{"compound": "C10H4Br4N2", "space_group": "P-1, #2", "method": "r2SCAN+rVV10", "bulk over shear modulus": 1.93, "longitudinal sound speed [km/s]": 2.58, "transverse sound speed [km/s]": 1.43, "mean sound speed [km/s]": 1.59, "Debye temperature [K]": 191, "minimum lattice thermal conductivity [W/(m K)]": 0.49}
{"compound": "Fe1 Ge1 Mn1 Nb1", "space_group": "F-43m, #216", "method": "r2SCAN meta-GGA", "remark": "metallic, and in good metals electrons carry most of the heat", "bulk over shear modulus": 1.99, "longitudinal sound speed [km/s]": 5.39, "transverse sound speed [km/s]": 2.96, "mean sound speed [km/s]": 3.30, "Debye temperature [K]": 411, "minimum lattice thermal conductivity [W/(m K)]": 1.1}
{"compound": "Ag2 Cu1 Ge1 S4", "space_group": "Pmn21, #31", "method": "r2SCAN meta-GGA", "remark": "metallic, and in good metals electrons carry most of the heat", "bulk over shear modulus": 3.84, "longitudinal sound speed [km/s]": 4.34, "transverse sound speed [km/s]": 1.91, "mean sound speed [km/s]": 2.15, "Debye temperature [K]": 233, "minimum lattice thermal conductivity [W/(m K)]": 0.60}
{"compound": "Al2 Ba3 N4", "space_group": "C2/c, #15", "method": "r2SCAN meta-GGA", "bulk over shear modulus": 1.99, "longitudinal sound speed [km/s]": 4.88, "transverse sound speed [km/s]": 2.68, "mean sound speed [km/s]": 2.99, "Debye temperature [K]": 342, "minimum lattice thermal conductivity [W/(m K)]": 0.85}
{"compound": "N1 Na1 O2", "space_group": "Imm2, #44", "method": "r2SCAN meta-GGA", "bulk over shear modulus": 2.34, "longitudinal sound speed [km/s]": 4.65, "transverse sound speed [km/s]": 2.42, "mean sound speed [km/s]": 2.71, "Debye temperature [K]": 344, "minimum lattice thermal conductivity [W/(m K)]": 0.96, "experiment": "Debye temperature 302 K (single crystal, calorimetric, specific heat below about 4 K)"}
{"compound": "Rh9 Si5 Y4", "space_group": "R-3m, #166", "method": "r2SCAN meta-GGA", "remark": "metallic, and in good metals electrons carry most of the heat", "bulk over shear modulus": 2.03, "longitudinal sound speed [km/s]": 6.01, "transverse sound speed [km/s]": 3.27, "mean sound speed [km/s]": 3.65, "Debye temperature [K]": 429, "minimum lattice thermal conductivity [W/(m K)]": 1.1}
{"compound": "F2 Se3 Sn1 Sr2", "space_group": "Pnma, #62", "method": "r2SCAN meta-GGA", "bulk over shear modulus": 1.82, "longitudinal sound speed [km/s]": 3.96, "transverse sound speed [km/s]": 2.23, "mean sound speed [km/s]": 2.48, "Debye temperature [K]": 260, "minimum lattice thermal conductivity [W/(m K)]": 0.58}
{"compound": "HfTi2Ni3PdAs4", "space_group": "Pm", "method": "r2SCAN meta-GGA", "remark": "metallic, and in good metals electrons carry most of the heat", "bulk over shear modulus": 2.16, "longitudinal sound speed [km/s]": 5.35, "transverse sound speed [km/s]": 2.86, "mean sound speed [km/s]": 3.19, "Debye temperature [K]": 382, "minimum lattice thermal conductivity [W/(m K)]": 0.99}
{"compound": "Ba1 Co1 O6 Se2", "space_group": "Pnma, #62", "method": "r2SCAN+U", "bulk over shear modulus": 2.03, "longitudinal sound speed [km/s]": 4.35, "transverse sound speed [km/s]": 2.37, "mean sound speed [km/s]": 2.64, "Debye temperature [K]": 318, "minimum lattice thermal conductivity [W/(m K)]": 0.83}
{"compound": "B1 O1 S1", "space_group": "Pm, #6", "method": "r2SCAN+rVV10", "remark": "metallic, and in good metals electrons carry most of the heat", "bulk over shear modulus": 1.57, "longitudinal sound speed [km/s]": 6.04, "transverse sound speed [km/s]": 3.55, "mean sound speed [km/s]": 3.93, "Debye temperature [K]": 486, "minimum lattice thermal conductivity [W/(m K)]": 1.3}
{"compound": "Sc3ZrP4", "space_group": "Cmmm", "method": "r2SCAN meta-GGA", "remark": "metallic, and in good metals electrons carry most of the heat", "bulk over shear modulus": 1.44, "longitudinal sound speed [km/s]": 7.46, "transverse sound speed [km/s]": 4.48, "mean sound speed [km/s]": 4.95, "Debye temperature [K]": 556, "minimum lattice thermal conductivity [W/(m K)]": 1.3}
{"compound": "pyrite CoS2", "method": "r2SCAN meta-GGA", "bulk over shear modulus": 1.77, "longitudinal sound speed [km/s]": 6.49, "transverse sound speed [km/s]": 3.69, "mean sound speed [km/s]": 4.10, "Debye temperature [K]": 505, "minimum lattice thermal conductivity [W/(m K)]": 1.3}
{"compound": "Co1 Ga1 Pr1", "space_group": "Pnma, #62", "method": "r2SCAN meta-GGA", "remark": "metallic, and in good metals electrons carry most of the heat", "bulk over shear modulus": 1.58, "longitudinal sound speed [km/s]": 4.13, "transverse sound speed [km/s]": 2.42, "mean sound speed [km/s]": 2.68, "Debye temperature [K]": 295, "minimum lattice thermal conductivity [W/(m K)]": 0.68}
{"compound": "F8 Na6 Zn1", "space_group": "Fm-3m, #225", "method": "r2SCAN meta-GGA", "bulk over shear modulus": 1.61, "longitudinal sound speed [km/s]": 5.36, "transverse sound speed [km/s]": 3.13, "mean sound speed [km/s]": 3.47, "Debye temperature [K]": 441, "minimum lattice thermal conductivity [W/(m K)]": 1.2}
{"compound": "Ti2Sn3O10", "space_group": "Cmm2", "method": "r2SCAN meta-GGA", "bulk over shear modulus": 2.08, "longitudinal sound speed [km/s]": 7.77, "transverse sound speed [km/s]": 4.21, "mean sound speed [km/s]": 4.69, "Debye temperature [K]": 620, "minimum lattice thermal conductivity [W/(m K)]": 1.8}
{"compound": "Ge1 Si1 V6", "space_group": "Pm-3, #200", "method": "r2SCAN meta-GGA", "remark": "metallic, and in good metals electrons carry most of the heat", "bulk over shear modulus": 2.38, "longitudinal sound speed [km/s]": 6.96, "transverse sound speed [km/s]": 3.61, "mean sound speed [km/s]": 4.04, "Debye temperature [K]": 511, "minimum lattice thermal conductivity [W/(m K)]": 1.4}
{"compound": "Ta5VC6", "space_group": "C2/m", "method": "r2SCAN meta-GGA", "remark": "metallic, and in good metals electrons carry most of the heat", "bulk over shear modulus": 1.41, "longitudinal sound speed [km/s]": 6.85, "transverse sound speed [km/s]": 4.14, "mean sound speed [km/s]": 4.57, "Debye temperature [K]": 615, "minimum lattice thermal conductivity [W/(m K)]": 1.7}
{"compound": "MnSnSe3", "space_group": "P21/m", "method": "r2SCAN+rVV10", "remark": "metallic, and in good metals electrons carry most of the heat", "bulk over shear modulus": 2.06, "longitudinal sound speed [km/s]": 3.25, "transverse sound speed [km/s]": 1.77, "mean sound speed [km/s]": 1.97, "Debye temperature [K]": 204, "minimum lattice thermal conductivity [W/(m K)]": 0.46}
{"compound": "Mo3 V1", "space_group": "Fm-3m, #225", "method": "r2SCAN meta-GGA", "remark": "metallic, and in good metals electrons carry most of the heat", "bulk over shear modulus": 2.36, "longitudinal sound speed [km/s]": 6.56, "transverse sound speed [km/s]": 3.41, "mean sound speed [km/s]": 3.82, "Debye temperature [K]": 461, "minimum lattice thermal conductivity [W/(m K)]": 1.2}
{"compound": "Ga1 Li1 O4 Pd1", "space_group": "Imma, #74", "method": "r2SCAN meta-GGA", "bulk over shear modulus": 1.90, "longitudinal sound speed [km/s]": 6.38, "transverse sound speed [km/s]": 3.55, "mean sound speed [km/s]": 3.95, "Debye temperature [K]": 537, "minimum lattice thermal conductivity [W/(m K)]": 1.6}
{"compound": "Sr6IrBi2", "space_group": "P-62m", "method": "r2SCAN+rVV10", "remark": "metallic, and in good metals electrons carry most of the heat", "bulk over shear modulus": 1.73, "longitudinal sound speed [km/s]": 3.14, "transverse sound speed [km/s]": 1.80, "mean sound speed [km/s]": 2.00, "Debye temperature [K]": 181, "minimum lattice thermal conductivity [W/(m K)]": 0.35}
{"compound": "Ge2 Pt3 Sn2", "space_group": "C2/m, #12", "method": "r2SCAN meta-GGA", "remark": "metallic, and in good metals electrons carry most of the heat", "bulk over shear modulus": 3.34, "longitudinal sound speed [km/s]": 3.77, "transverse sound speed [km/s]": 1.75, "mean sound speed [km/s]": 1.97, "Debye temperature [K]": 216, "minimum lattice thermal conductivity [W/(m K)]": 0.55}
{"compound": "Al1 C2 Ga1 Mn4", "space_group": "P-6m2, #187", "method": "r2SCAN meta-GGA", "remark": "metallic, and in good metals electrons carry most of the heat", "bulk over shear modulus": 1.58, "longitudinal sound speed [km/s]": 6.99, "transverse sound speed [km/s]": 4.10, "mean sound speed [km/s]": 4.54, "Debye temperature [K]": 603, "minimum lattice thermal conductivity [W/(m K)]": 1.7}
{"compound": "Al3 Zn1 Zr5", "space_group": "P63/mcm, #193", "method": "r2SCAN meta-GGA", "remark": "metallic, and in good metals electrons carry most of the heat", "bulk over shear modulus": 1.66, "longitudinal sound speed [km/s]": 5.89, "transverse sound speed [km/s]": 3.40, "mean sound speed [km/s]": 3.78, "Debye temperature [K]": 416, "minimum lattice thermal conductivity [W/(m K)]": 0.97}